## ZnAu2Al in P63/mmc
HSE results
density of states within about 0.2 eV of the Fermi level: 0.179 states/eV per atom

## ZrSeTe in P-3m1
r2SCAN+rVV10 results
volume: 28 Å³/atom

## Cu4CaP2 in R-3m, #166
AM05 results
calculated band gap: 0.0 eV

## Be2MgSeS2 in Cc, #9
r²SCAN results
static dielectric constant: 8

## CoVGe in P63/mmc, #194, ε_biax = -0.8% in the (0001) plane
GGA-PBEsol results
remark: without LO-TO splitting
highest zone-center phonon frequency: 313 cm-1

## Cu2TlKCl4 in I222, #23
LDA results
hole mass (harmonic mean over directions): 1.594 m_e

## ordered Hf0.75Ti0.25Se2 in P1, #1
r²SCAN results
density: 7.382 g/cm³
mean distance to the nearest neighbour: 2.625 Å
lattice constant a: 6.349 Å
lattice constant b: 6.598 Å
lattice constant c: 6.606 Å
mean distance from Hf to its 7 nearest neighbours: 2.725 Å

## GaAlIn4P4Sb2 in P1, #1
HSE results
calculated band gap: 0.8 eV

## IrKTe2 in P-3m1, #164
SevenNet-l3i5 (machine-learned potential) results
formation energy: -0.5 eV/atom

## Pd8B3C in P422, #89
GGA-PBEsol results
remark: without LO-TO splitting
highest zone-center phonon frequency: 428 cm-1

## Ba2WO5 in Pnma, +2.4% uniaxial strain along [100]
GGA-PBEsol results
energy relative to the unstrained cell: 2.469 meV/atom
uniaxial stress, positive in tension: 2.041 GPa

## Mg3S2Se in Cc
HSE results
volume: 24 Å³/atom

## Al5Cu4Ru in P4/mmm, #123
WC results
density of states within about 0.2 eV of the Fermi level: 0.211 states/eV per atom

## ordered Cs0.5Rb0.5CuBr0.5Cl1.5 in Cm, #8
r²SCAN results
lowest optical phonon at the zone centre (negative if imaginary): 32.59 cm⁻¹

## Ga3Rh4Ge in P4/mmm, #123
r²SCAN results
lowest optical phonon at the zone centre (negative if imaginary): 55.47 cm⁻¹

## ordered Mg0.4Cd0.6Se0.6Te0.4 in R3m, #160
GGA-PBEsol results
hole mass (harmonic mean over directions): 0.240 m_e
shear modulus (Hill average): 14.17 GPa
Young's modulus (Hill average): 38.44 GPa
elastic constant C11: 67.92 GPa
elastic constant C12: 35.06 GPa

## LaPt2Al2B in P4/mmm
MACE-MPA-0 (machine-learned potential) results
elastic constant C44: 50.84 GPa
Poisson's ratio (Hill average): 0.406
longitudinal speed of sound in a polycrystal: 4.022 km/s
transverse speed of sound in a polycrystal: 1.598 km/s
elastic Debye temperature: 206.5 K

## ordered HgSe0.4Te0.6 in R3m, #160, +1.5% uniaxial deformation along [1-100]
r²SCAN results
lowest optical phonon at the zone centre (negative if imaginary): 15.13 cm⁻¹

## Mg2Cu3S4Te in R3m, -3% uniaxial strain along [0001]
LDA results
volume: 20 Å³/atom

## AlGa3B3N7 in R3m, #160, at a pressure of 12 GPa
GGA-PBEsol results
remark: without LO-TO splitting
highest zone-center phonon frequency: 1241 cm-1

## wurtzite SiGe in P63mc, -1.2% biaxial strain in the (0001) plane
M08-HX results
calculated band gap: 2.8 eV
lab value: Si0.5Ge0.5 (alloy, amorphous): optical gap 1.43 eV (film, hydrogenated a-Si,Ge:H, about 50 at.% Ge, magnetron sputtered, Tauc plot)

## SrPd5 in P6/mmm
r2SCAN+SOC results
volume: 19 Å³/atom
lab value: volume 18.37 Å³/atom (diffraction)

## Cu3Au in Pmm2, #25, using the AuAg3 cell parameters
r²SCAN results
density of states within about 0.2 eV of the Fermi level: 0.296 states/eV per atom
mean Fermi velocity: 9.799 10⁵ m/s

## MgNiTh2N4 in Pmm2
HSE results
remark: doubtful
calculated band gap: 0.9 eV

## In3CdBa in I-4m2, #119, -2% uniaxial deformation along [100]
r²SCAN results
volume: 29 Å³/atom

## In3PAs2 in Imm2
GFN1-xTB (tight binding) results
lowest optical phonon at the zone centre (negative if imaginary): 26.35 cm⁻¹

## ordered BaW0.5Mo0.5O4 in I-4, #82
vdW-DF-cx+U results
volume: 16 Å³/atom

## InSnTe3 in P-31m
rVV10 results
volume: 36 Å³/atom

## V3NbRu2 in P4/mmm
GGA-PBEsol results
remark: without LO-TO splitting
highest zone-center phonon frequency: 294 cm-1

## Hf3CN2 in Immm, #71
MACE-MPA-0 (machine-learned potential) results
formation energy: -1.6 eV/atom

## Sc2C in I41/amd, #141, using the Sc2O cell parameters
GGA-PBEsol results
resistivity from phonons at 300 K (in the basal plane): 38.70 μΩ cm
resistivity from phonons at 300 K (along c): 62.14 μΩ cm
electron-phonon coupling constant λ: 0.330
electrons' mean free path at 300 K: 4.282 nm

## ordered Ge0.6Si0.4 in R-3m, #166, ε_biax = +1.5% in the (0001) plane
r²SCAN results
remark: without LO-TO splitting
highest zone-center phonon frequency: 464 cm-1